| Formula | Symmetry | System | Functional | Volume per atom [Å3/atom] | experiment |
|---|---|---|---|---|---|
| SrZn2As2 | P-3m1 | - | r2SCAN meta-GGA | 22.4 | - |
| orthorhombic Ag2CdGeS4 | Pmn2_1, #31 | - | r2SCAN meta-GGA | 23.0 | - |
| orthorhombic Mg2O3Sr | Cmc2_1, #36 | non-spin-polarized | r2SCAN meta-GGA | 14.2 | - |
| monoclinic C4H6N10 | P2_1/c, #14 | - | HSE06 hybrid DFT | 12.7 | - |
| monoclinic CGa3N3Si | Pm, #6 | - | r2SCAN meta-GGA | 11.1 | - |
| orthorhombic Cd2MgO3 | Cmc2_1, #36 | - | HSE06 hybrid DFT | 14.6 | - |
| monoclinic In5Os2Zr4 | P2/m, #10 | - | r2SCAN meta-GGA | 21.4 | - |
| cubic GaIn3O6 | Ia-3, #206 | non-spin-polarized | r2SCAN meta-GGA | 12.3 | - |
| ZrVGe | I4/mmm | - | r2SCAN meta-GGA | 17.1 | - |
| cubic CdMg3S4 | P-43m, #215 | - | r2SCAN meta-GGA | 23.2 | - |
| BaMgO2 | P3121 | - | r2SCAN meta-GGA | 17.0 | - |
| tetragonal AlSr2Zn7 | P-4m2, #115 | - | r2SCAN meta-GGA | 20.1 | - |
| Tl6TeS2 | P31m | - | vdW-DF-cx | 30.2 | - |
| cubic CTlZr3 | Pm-3m, #221 | non-spin-polarized | r2SCAN meta-GGA | 19.1 | - |
| CrB-type scandium monosilicide | - | - | DFT (PBEsol) | 17.6 | - |
| monoclinic MgO4Te | P2/c, #13 | - | r2SCAN meta-GGA | 10.9 | - |
| YScV2O8 | I-4m2 | - | r2SCAN meta-GGA | 12.5 | - |
| LiPbP3O9 | P-1 | - | r²SCAN+rVV10 | 12.4 | volume = 12.63 Å³/atom (diffraction) |
| HgZnSeS | R3m | - | r2SCAN meta-GGA | 24.3 | - |
| B1 calcium oxide | - | - | r²SCAN+U | 13.8 | volume = 13.94 Å³/atom (298 K, diffraction) |
| tetragonal HoNbO6Sr2 | I4/m, #87 | - | r2SCAN meta-GGA | 14.0 | - |
| orthorhombic B4Co2W | Immm, #71 | - | r2SCAN meta-GGA | 8.1 | - |
| triclinic AlCu2InS3Te | P1, #1 | - | r2SCAN meta-GGA | 21.7 | - |
| monoclinic Cu5GeZn2 | Pm, #6 | - | r2SCAN meta-GGA | 12.4 | - |
| MgGeTeO6 | P-31c | - | r2SCAN meta-GGA | 10.8 | - |
| monoclinic Ca2Ni3O8 | C2/m, #12 | - | r²SCAN+rVV10 | 10.9 | - |
| monoclinic Ba2O3Zn | C2/c, #15 | - | r²SCAN+rVV10 | 17.2 | volume = 17.36 Å³/atom (diffraction) |
| orthorhombic HfSe5 | Cmcm, #63 | - | vdW-DF3-opt2 | 25.7 | - |
| B20 RuGe | P213 | - | r2SCAN meta-GGA | 14.3 | - |
| monoclinic O4TeZn | P2/c, #13 | - | r2SCAN meta-GGA | 11.2 | - |
| monoclinic Bi2O7Si2 | C2/m, #12 | - | HSE06 hybrid DFT | 13.9 | - |
| orthorhombic AsKO6Te | Imma, #74 | non-spin-polarized | r2SCAN meta-GGA | 12.9 | - |